[BEEF-vdW] Mn3WO6 (R-3) (remark: not the ground state): computed largest gap near E_F = 0.907 eV, computed HOMO-LUMO gap = 0.907 eV
[mTASK] SnGe2SiO8 (P2/m), Va(Ge)^{0}, 48-atom host supercell: computed largest gap near E_F = 2.097 eV, computed HOMO-LUMO gap = 0.000 eV
[DFT-HSE06] Cd4Zn2Se5Te (P3m1): computed largest gap near E_F = 0.776 eV, computed HOMO-LUMO gap = 0.776 eV
[r²SCAN+rVV10] MgPb2Sn2Se5 (Imm2): computed largest gap near E_F = 0.205 eV, computed HOMO-LUMO gap = 0.205 eV
[DFT-HSE06] Mg2SiO4 (P-3m1), Zr substituting for Mg (site 1 of 2), 1 in 8 (remark: doubtful: the moment doesn't fit the electron count, so bands are partly filled on this k-mesh): computed largest gap near E_F = 4.790 eV, computed HOMO-LUMO gap = 0.000 eV, total spin moment m_s of the cell = 1.5 μB, largest local spin magnetic moment μ_spin = 1.117 μB; vs lab value: undoped Mg2SiO4 (forsterite, Pnma): band gap = 8.8 eV (298 K, approximate value)
[Hartree-Fock] Cu3NbS2Te2 (Cmm2), Nb(i)^{0}, 32-atom host supercell (remark: doubtful): computed largest gap near E_F = 6.382 eV
[DD-r²SCANH] Cs2MnF2Cl4 (I4/mmm): computed largest gap near E_F = 3.203 eV, computed HOMO-LUMO gap = 3.203 eV, largest local spin magnetic moment μ_spin = 2.996 μB
[HISS] Hg4Zn3Te7 (Cm), Va(Te)^{0} (site 2 of 7), 42-atom host supercell: computed largest gap near E_F = 0.735 eV, computed HOMO-LUMO gap = 0.735 eV
[DFT-HSE06] Sn2TiO4 (P4_2/mbc), Fe(Ti), 1 in every 4 substituted: computed largest gap near E_F = 1.293 eV, computed HOMO-LUMO gap = 0.000 eV, total spin moment m_s of the cell = 6 μB, largest local spin magnetic moment μ_spin = 4.153 μB; vs lab value: Sn2TiO4 (P42/mbc): optical gap = 1.5 eV (roughly, the onset of the photovoltage, at an unstated temperature, by surface photovoltage spectroscopy, on a powder)
[r²SCAN+D3(BJ)-ATM] In2GaAlP4 (Pc), In(P)^{0} (next to 1 Al, 2 Ga and 1 In), 32-atom host supercell (remark: doubtful: the moment doesn't fit the electron count, so bands are partly filled on this k-mesh): computed largest gap near E_F = 0.226 eV, computed HOMO-LUMO gap = 0.000 eV; vs lab value: undoped Al0.25Ga0.25In0.5P (alloy, F-43m): band gap = 2.25 eV (disordered alloy, at direct-indirect crossover composition)
[rVV10] MgCd2Sn3O6 (P1), Ga(Cd) (site 1 of 2), 1 in every 4 substituted (remark: doubtful: it relaxed to a cell whose proportions differ from the given one's by over 8%): computed largest gap near E_F = 0.972 eV, computed HOMO-LUMO gap = 0.000 eV
[DFT-HSE06] In3Ga2P2Sb3 (C2), Cd(In) (site 1 of 2), 1 in every 9 substituted: computed largest gap near E_F = 0.768 eV, computed HOMO-LUMO gap = 0.000 eV